Task: estimate the r2SCAN result for CoPt3Ge4 [Pm] (+1.5% biaxial strain in the (001) plane).
Answer: computed E_g 0.00 eV

Task: estimate the HSE06 result for Bi4Ti3O12 [I4/mmm] (started as I4/mmm).
Answer: computed E_g 2.67 eV
In the lab, Bi4Ti3O12 (phase not stated) shows a band gap of 3.2 eV.

Q: What does HSE06+D3(BJ) give for Se [Pbam, #55]?
A: The computed E_g is 0.00 eV.
When Se (P3121) is measured, the band gap is 1.74 eV.

Q: What does PBE give for Pt3Fe [P4/mmm, #123]?
A: The computed E_g is 0.00 eV.

Q: What does revTPSS give for ScCuH2F2 [R3m] (remark: doubtful: the gap is so narrow that the bands may be crossed or inverted)?
A: The computed E_g is 0.13 eV.

Task: estimate the PBE result for a sheet of Sb2Te3 (+0.5% biaxial strain in its plane).
Answer: computed E_g 0.70 eV

Q: What does HSEsol give for BaBiO2Cl [Cmcm, #63] (-1% biaxial strain in the (001) plane)?
A: The computed E_g is 4.40 eV.
Experiment gives unstrained BaBiO2Cl (Cmcm) a band gap of 3.71 eV (powder, UV-vis diffuse reflectance).

Task: estimate the PBEsol result for CoNi4Si10 [R-3m, #166] (-0.75% uniaxial strain along [0001]).
Answer: computed E_g 0.00 eV

Task: estimate the HSE06 result for Zn5Se4Te [I-4m2] (+2% biaxial strain in the (100) plane).
Answer: computed E_g 1.67 eV

Task: estimate the HSE06@PBE result for ZnSn3O4 [P4mm, #99].
Answer: computed E_g 1.81 eV

Q: What does HSE06@PBE give for ordered GeSe0.5Te0.5 [Cm, #8] (+1.2% shear strain between [100] and [010]) (remark: doubtful: a label or description may not fit the structure that was computed)?
A: The computed E_g is 0.74 eV.

Q: What does HSEsol give for 1T-HfSe2 [P-3m1, #164] (-3% biaxial strain in the (0001) plane) (remark: doubtful: the step to a band edge, which was taken from another method's bands, may not hold here)?
A: The computed E_g is 0.33 eV.
In the lab, unstrained HfSe2 (CdI2 type, P-3m1) shows a band gap of 1.13 eV (indirect, optical absorption).

Task: estimate the HSE06 result for Al4N3P [P-6m2, #187].
Answer: computed E_g 1.19 eV

Q: What does vdW-DF give for MnTiO2Br2 [Pmm2, #25] (+1% biaxial strain in the (001) plane)?
A: The computed E_g is 0.00 eV.

Task: estimate the r2SCAN result for PbCd4S5 [C2/m, #12].
Answer: computed E_g 1.00 eV

Task: estimate the AM05 result for K5Cl4I [R-3m] (at 4 GPa).
Answer: computed E_g 4.06 eV

Task: estimate the rev-vdW-DF2 result for InGaSbCl [P3m1, #156] (at 2 GPa).
Answer: computed E_g 0.00 eV

Q: What does PBEsol give for O3-NaScO2 (+3% biaxial strain in the (0001) plane, other dimensions held)?
A: The computed E_g is 4.02 eV.

Task: estimate the HSE06@PBE result for ordered In0.25Ga0.25Al0.5N [P3m1, #156].
Answer: computed E_g 2.13 eV

Q: What does HSEsol give for PbSnBr2I2 [R3m, #160]?
A: The computed E_g is 2.73 eV.

Task: estimate the PBEsol result for Cs2PdI6 [I4/mmm, #139] (+0.5% biaxial strain in the (001) plane).
Answer: computed E_g 0.23 eV

Task: estimate the PBEsol result for BiPd [Cmc2_1, #36] (+1.6% biaxial strain in the (100) plane).
Answer: computed E_g 0.00 eV
In the lab, unstrained BiPd (orthorhombic, Cmc21) shows a band gap of 0 eV (a metal, no gap).

Task: estimate the PBEsol result for MoVC2 [P-3m1, #164].
Answer: computed E_g 0.00 eV

Task: estimate the HSE06@PBE result for a sheet of SnSSe.
Answer: computed E_g 0.75 eV